Simulation summary

Crystal & Symmetry & System & Method & Remark & Result & experimental value \\
\hline
Au3SbSeTe3 & R3m & - & r²SCAN+D3(BJ) & - & DOS within ~0.2 eV of EF 0.534 states/eV per atom & - \\
InAlN2 & I-42d, No. 122 & -1.5% uniaxial strain along [001] & SevenNet-0 (machine-learned potential) & - & total energy per atom referenced to zero strain 0.987 meV/atom; applied uniaxial stress (σ > 0 for tension) -1.575 GPa & - \\
In3P2As & Imm2, No. 44 & - & TASK & - & calculated minimum direct energy gap 1.334 eV & - \\
NaLiAg2HfS4 & P-42m & - & r²SCAN+D3(BJ) & - & calculated band gap 2.2 eV & - \\
La2O2Se (lanthanum oxyselenide) & I4/mmm, No. 139 & -0.5% biaxial strain in the (001) plane & PBEsol & without LO-TO splitting & highest optical phonon frequency at Γ 457 1/cm & - \\
Mo2NiGa & F-43m, No. 216 & - & HSE06 & without LO-TO splitting & highest optical phonon frequency at Γ 241 1/cm & - \\
Ta2N (ditantalum nitride) & P63/mmc, No. 194 & - & PET-OMat-S (machine-learned potential) & - & mean atomic volume 14 Å3/atom & - \\
RbMg4P3 & P4/mmm, No. 123 & - & PBEsol & - & static relative permittivity 15 & - \\
CdSb2PbO6 & R3, No. 146 & - & r2SCAN & - & mean atomic volume 17 Å3/atom & - \\
BaCa2F6 & Immm, No. 71 & - & r2SCAN & doubtful & direction-averaged hole mass mh (harmonic mean) 3.359 m_e & - \\
SrCa3S4 & P4/mmm, No. 123 & - & PBEsol & - & bulk modulus B0 59 GPa & - \\
In4AlN5 & Imm2, No. 44 & - & r2SCAN & - & CBM effective mass 0.07 m_e & - \\
Au2Al & C2/m, No. 12 & - & PET-MAD-S 1.6 (machine-learned potential) & - & wavenumber of the lowest-lying optical phonon at the Brillouin zone centre (negative if imaginary) 55.39 1/cm & - \\
MgCdHg2Te4 & Pm & - & PBEsol & - & ΔEf -0.4 eV per atom & - \\
ScZn2Ge & P4/mmm, No. 123 & - & r2SCAN & - & basal-plane resistivity scaling figure of merit (ρ0λ) 12.40 10⁻¹⁶ Ω m²; (ρλ)_c 14.37 10⁻¹⁶ Ω m² & - \\
TlGaSSe & R3m, No. 160 & - & HISS & - & calculated minimum direct energy gap 1.093 eV & - \\
Hf2ZrSe3Te3 & P31m, No. 157 & - & HSE06+D3(BJ) & doubtful & calculated band gap 0.3 eV & - \\
Sc3YAl2N6 & P-3m1, No. 164 & - & r2SCAN & - & wavenumber of the lowest-lying optical phonon at the Brillouin zone centre (negative if imaginary) 97.50 1/cm; direction-averaged lattice contribution to the thermal conductivity at 300 K 9.342 W/mK; lattice thermal conductivity perpendicular to the c axis at 300 K 9.756 W/mK; c-axis lattice thermal conductivity at 300 K 8.513 W/mK; isotopically pure lattice thermal conductivity κ_pure at 300 K, averaged over x, y and z 9.343 W/mK & - \\
3R delafossite YCuO2 & - & - & RPA@r²SCAN & - & ΔEf -2.7 eV per atom & - \\
AgTlGeCl6 & P312, No. 149 & - & r2SCAN & - & ΔEf -0.9 eV per atom & - \\
LuScAl2O6 & R3 & - & MACE-MPA-0 (machine-learned potential) & - & θD from the mean sound velocity 605.2 K & - \\
MgHg3S4 & P-43m & - & PET-OMAD-S (machine-learned potential) & - & bulk modulus B0 58 GPa & - \\
BaLaGa2Ge2 & P-3m1, No. 164 & - & PET-OMat-S (machine-learned potential) & - & elastic stiffness constant C44 44.70 GPa; VRH Poisson's ratio 0.203; polycrystalline P-wave velocity 4.120 km s⁻¹; transverse wave speed cT in a polycrystalline solid 2.515 km s⁻¹; θD from the mean sound velocity 278.7 K & - \\
zircon (ZrSiO4) & - & +1% biaxial strain in the (110) plane & PET-OMat-S+D3(BJ) (machine-learned potential) & - & mean atomic volume 11 Å3/atom & unstrained ZrSiO4 (I41/amd): volume 10.97 Å³/atom (diffraction) \\